Computed values

At the DFT-PBEsol level, GdTaO4 (P2/c) shows a lattice parameter a of 5.149 Å, a b of 5.474 Å, a cell length c of 5.331 Å and a lattice angle β of the conventional cell of 96.95 degrees. When it is measured, a = 5.17 Å (on the paper's own axes).

At the r2SCAN+SOC level, B2 CoGa (No. 221) shows a N(E) within ~0.4 eV of EF of 0.588 states/eV per atom.

According to DFT-PBEsol, a neutral Al vacancy (site 4 of 6) in NiAgCu₂Al₆ (No. 8) (supercell of 30 atoms) has a N(E) within ~0.4 eV of EF of 0.228 states/eV per atom.

According to DFT-HSE06, the (10-11) surface of BaSi2 (P6/mmm) (14.5 Å film) has a N(E) within ~0.2 eV of EF of 0.314 states/eV per atom.

According to DFT-r2SCAN, Ca₂VO₃ (No. 71) has a lattice parameter a of 3.260 Å, a b of 4.629 Å and a cell length c of 9.745 Å.

According to r2SCAN+rVV10, W₂Sn₂Te₅S₃ (No. 1) has an E_form of -0.1 eV per atom.

According to DFT-r2SCAN, CaNi₃PdGa₆ (No. 38) has an average volume per atom of 15 Å^3/atom.

According to DFT-PBEsol, a Ge dopant on a Ga site in BaZn₃Ga₄ (No. 123) (1-in-16 replacement) has a N(E) within ~0.4 eV of EF of 0.359 states/eV per atom.

At the r2SCAN+SOC level, the ZrGe₃ (0 0 1) surface (No. 63) (d_slab = 7.6 Å) (remark: doubtful: it includes the strain energy of another functional's geometry) shows a surface energy of 1.0 J m⁻².

At the DFT-r2SCAN level, an In dopant on a W site in WB (No. 15) (1-in-14 replacement) shows a N(E) within ~0.4 eV of EF of 0.357 states/eV per atom.

According to DFT-PBEsol, neutral Si on the In site in Zr₄InSiC₂ (No. 187) (pure-element reservoirs, 32-atom supercell) has a formation energy of 0.1 eV.

According to DFT-r2SCAN, a Zn dopant on a Cu site in Pt₂AuCu (No. 194) (with 12.5% zinc) has a N(E) within ~0.4 eV of EF of 0.543 states/eV per atom.

According to HSE12, the (100) surface of Sn2MnTe4 (C2/m) (6.8 Å film) has a calculated VBM–CBM gap of 0.0 eV.

At the DFT-PBEsol level, the brookite TiO₂ (0 1 0) surface (No. 61) (d_slab = 9.2 Å) shows a conduction band minimum below the vacuum level of 5.3 eV. Measurements on TiO2 (rutile, P42/mnm) find an electron affinity of 4 eV (single crystal, vacuum-reduced n-type, derived using Au work function 4.9 eV, Au Schottky barrier height).

At the r2SCAN+SOC level, the Ba₃SnN (112̄0) surface (No. 194) (d_slab = 7.6 Å) shows a N(E) within ~0.2 eV of EF of 0.924 states/eV per atom.

At the DFT-r2SCAN level, H substituting for O (4-fold site) in CaCu2O3 (Pmmn) (16.7% H) shows a N(E) within ~0.4 eV of EF of 0.215 states/eV per atom.